PBE predicts that GaAlAs<sub>2</sub>(1 0 0) surface [Pmn2<sub>1</sub>] (slab thickness = 4.1 Å) has a surface energy of 0.48 J m⁻².
PBEsol gives Pb<sub>4</sub>SnTe<sub>2</sub>S<sub>3</sub> [C2/m] an energy of mixing ΔE<sub>mix</sub> (reference states: Pb<sub>4</sub>SnTe<sub>5</sub> and Pb<sub>4</sub>SnS<sub>5</sub>, both in space group C2/m) of 29.34 meV per atom.
PBE predicts that ε-Au<sub>3</sub>In(1 0 0) surface (slab thickness = 7.1 Å) has an E<sub>vac</sub> − E<sub>F</sub> of 4.65 eV.
revPBE+D3(BJ) gives Rb<sub>2</sub>FCl [P4/mbm] (remark: doubtful) a hole effective mass m<sub>h</sub>* harmonically averaged over directions of 1.546 m_0.
PBE predicts that the (100) surface of Ga2Al3P3As2 [Imm2] (4.0 Å film) has a ⟨d<sub>NN</sub>⟩ of 2.333 Å, a slab thickness d between the centres of the outermost atoms of 2.782 Å and a shortest interatomic distance d<sub>min</sub> of 2.301 Å.
PET-MAD-S 1.6 (machine-learned potential) gives PdZnAl<sub>4</sub> [R-3m] a B<sub>0</sub> of 95 GPa.
WC predicts that Pb<sub>3</sub>C<sub>2</sub>Ge(11-20) surface [P3m1] (slab thickness = 7.8 Å) has a computed energy gap of 0.00 eV.
PET-OMAD-S (machine-learned potential) gives KO4Cl [Pnma] a V/N of 15.2 Å3/atom. As measured, it has a volume of 14.80 Å³/atom (120 K, diffraction).
MACE-MPA-0+D3(BJ) (machine-learned potential) gives the neutral S vacancy in 2H-WS<sub>2</sub> [P6<sub>3</sub>/mmc] (in-plane strain: +2.4% biaxial, plane: (0001), cell size: 24 atoms, μ_W at the W-rich limit) a formation enthalpy of 2.17 eV.
PET-OMAD-S (machine-learned potential) gives the (001) surface of rock-salt PbSe [Fm-3m] (15.4 Å film) a surface energy of 0.25 J m⁻².
rev-vdW-DF2 gives a Sb substitutional on S (site 1 of 4) in TaMoS<sub>4</sub> [P-3m1] (sublattice concentration 1/24) (remark: doubtful: it includes the strain energy of another functional's geometry) a substitutional energy of 2.59 eV.
PBEsol gives MnAu<sub>2</sub>(1 1 0) surface [I4/mmm] (slab thickness = 9.4 Å) a density of states within about 0.2 eV of the Fermi energy of 0.494 states/eV per atom, an electron spin polarization in an energy window around E<sub>F</sub> of -31.63 % and a maximum site-projected spin moment of 3.877 μB.
PBEsol gives Tl<sub>3</sub>InGa<sub>2</sub>C<sub>3</sub>(10-10) surface [P-62m] (slab thickness = 21.4 Å) a density of states within about 0.2 eV of the Fermi energy of 0.221 states/eV per atom.
PBE+D3 gives the neutral Ga vacancy (next to 4 P) in ordered Al₀.₂₅In₀.₂₅Ga₀.₅P₀.₇₅As₀.₂₅ [Pm, No. 6] (32-site supercell) a computed HOMO-LUMO gap of 0.000 eV.
r2SCAN predicts that FePt<sub>2</sub>Hg(1 1 0) surface [P4/mmm] (slab thickness = 6.1 Å) has an E<sub>vac</sub> − E<sub>F</sub> of 4.82 eV.
PET-OMat-S (machine-learned potential) predicts that ilmenite-type ZnTiO<sub>3</sub>(0001) surface (slab thickness = 13.8 Å) has a surface energy of 0.51 J m⁻².
PBE predicts that Mg<sub>3</sub>Ru<sub>2</sub>(0 0 1) surface [P4<sub>1</sub>32] (slab thickness = 5.2 Å) has a surface energy of 1.42 J m⁻².
MACE-MPA-0 (machine-learned potential) predicts that HfTiN<sub>2</sub> [P-6m2] has an elastic constant C<sub>44</sub> of 126.3 GPa, a Poisson's ratio (Hill) of 0.246, a v<sub>L</sub> (polycrystal) of 6.906 km s⁻¹, a v<sub>t</sub> (polycrystal) of 4.008 km s⁻¹ and an elastic Debye temperature θ<sub>D</sub> of 602.5 K.
PBE+D3(BJ) gives a 2D sheet of BiTeI [P3m1] (2-layer slab) (remark: doubtful) an E<sub>vac</sub> − E<sub>CBM</sub> of 3.86 eV.
r2SCAN gives a Bi substitutional on Te (site 1 of 3) in Cd<sub>4</sub>SeTe<sub>3</sub> [P3m1] (sublattice concentration 1/12) (remark: doubtful: the moment doesn't fit the electron count, so bands are partly filled on this k-mesh) a cell spin magnetic moment of 0.778 μB and a maximum site-projected spin moment of 0.229 μB.
PBE gives rock-salt NaCl [Fm-3m] an ε<sub>s</sub> of 6.3. Measurements on it find a static permittivity of 5.9.
LDA gives CsTlSnCl6 [F-43m] (remark: doubtful: the cell and its end members may not have kept one structure) an energy of mixing ΔE<sub>mix</sub> (reference states: Tl<sub>2</sub>SnCl<sub>6</sub> and Cs<sub>2</sub>SnCl<sub>6</sub>, both in space group Fm-3m) of 6.457 meV per atom.
HSE06@PBE gives 2H-AlN(10-10) surface (slab thickness = 8.1 Å) an E<sub>vac</sub> − E<sub>CBM</sub> of 2.66 eV. In the lab, AlN (P63mc) shows an electron affinity of 1.9 eV.
rVV10 predicts that SnGeSe<sub>2</sub> [P2<sub>1</sub>/m] has a V/N of 27.1 Å3/atom.
PBE+D3(BJ) gives a sheet of CuNi3I8 [C2/m] (2 layers) a density of states within about 0.2 eV of the Fermi energy of 0.495 states/eV per atom, an electron spin polarization in an energy window around E<sub>F</sub> of 63.74 % and a maximum site-projected spin moment of 1.161 μB.
PBE+D3(BJ) predicts that CdBeSeTe(11-20) surface [P3m1] (slab thickness = 12.5 Å) has a computed energy gap of 1.72 eV.
vdW-DF-cx predicts that the (110) surface of Na2HgO2 [I4/mmm] (9.8 Å film) has an E<sub>vac</sub> − E<sub>CBM</sub> of 2.65 eV.
RPBE gives a neutral Hf vacancy in a sheet of Hf2SnS6 (27-atom cell) (remark: doubtful) an IP of 6.36 eV.
rev-vdW-DF2 gives In2TeSe [P63mc] (remark: doubtful: the gap is so narrow that the bands may be crossed or inverted) a computed energy gap of 0.03 eV.
r2SCAN gives Ga substituting for C (site 2 of 4) in SnGe7C4 [Cm] (12.5% Ga) a density of states within about 0.4 eV of the Fermi energy of 0.099 states/eV per atom.
LAK gives GaSc<sub>2</sub>AlN<sub>4</sub> [Pm] (remark: doubtful: it includes the strain energy of another functional's geometry) an energy of mixing ΔE<sub>mix</sub> (reference states: GaAl<sub>3</sub>N<sub>4</sub> and GaSc<sub>3</sub>N<sub>4</sub>, both in space group Pm) of 61.25 meV per atom.
r2SCAN gives the (001) surface of CoNiSi4 [C2/m] (12.9 Å film) an E<sub>vac</sub> − E<sub>F</sub> of 5.09 eV.